Simulation summary

PET-OMAD-S+D3(BJ) (machine-learned potential) gives GaAlP2 (Pmn21) a cell volume per atom of 20 Å³ per atom. GGA-PBE gives C16 Zr2Ni (I4/mcm) (-4.5% uniaxial strain along [100]) a D(E) averaged from about 0.2 eV below to about 0.2 eV above E_F of 1.066 states/eV per atom, an E_strain of 7.858 meV per atom and a stress along the uniaxial loading direction (positive for tension) of -2.957 GPa. LAK predicts that Ag3In3Bi2 (Pmm2) (at 4 GPa) has a cell volume per atom of 25 Å³ per atom. WC predicts that BeCdNCl (P3m1) (remark: doubtful) has a lowest zone-center optical phonon frequency (negative if imaginary) of -145.0 cm-1. rev-vdW-DF2 gives scandium aluminate (R3m) (-2% strain applied along the [11-20] axis) (remark: doubtful) a m_e* of 1.61 mₑ. GGA-PBE predicts that NbMoN2 (Pmm2) ((001)-plane biaxial strain: -2.4%) has a computed bandgap energy of 0.0 eV. As measured, Sn (I41/amd) has a volume of 27.06 Å³/atom (298 K, diffraction). GGA-PBE predicts that tin (Pm-3m) has a cell volume per atom of 29 Å³ per atom. GGA-PBE predicts that Ti3WC4 (Pm-3m) has a D(E) averaged from about 0.2 eV below to about 0.2 eV above E_F of 0.333 states/eV per atom. r²SCAN predicts that high-temperature clinopyroxene LiCrSi2O6 (ferromagnetic) has a net magnetic moment μ of 0.3 μ_B/atom. r²SCAN predicts that Mg3CdNi4O8 (Pm) (using the Mg3CdZn4O8 cell parameters) has a maximum atom-resolved spin moment of 1.627 μB. SevenNet-0 (machine-learned potential) predicts that ZrZn3 (Pm-3m) (using the TiZn3 cell parameters) has a bulk modulus of 137 GPa. GGA-PBEsol gives CsTlTiF6 (P3m1) (-2% strain applied along the [11-20] axis) (remark: doubtful) a m_e* of 6.85 mₑ. GGA-PBE predicts that a 2D form of Cr2PbGeI2 (remark: doubtful) has a D(E) averaged from about 0.2 eV below to about 0.2 eV above E_F of 0.408 states/eV per atom and a spin polarization near E_F of 67.61 %. GGA-PBEsol gives BaPbHf2O6 (Pmm2) (+1.6% strain applied along the [001] axis) a m_e* of 0.99 mₑ. HSE06@PBE gives Ba3CdP2O (P4/mmm) a computed minimum vertical band gap of 1.255 eV. r²SCAN0 gives NiTa2O6 (P42/mnm) (no spin) (remark: doubtful: it includes the strain energy of another functional's geometry) a total energy minus that of the run with ferromagnetic starting moments of 2887 meV per Ni atom.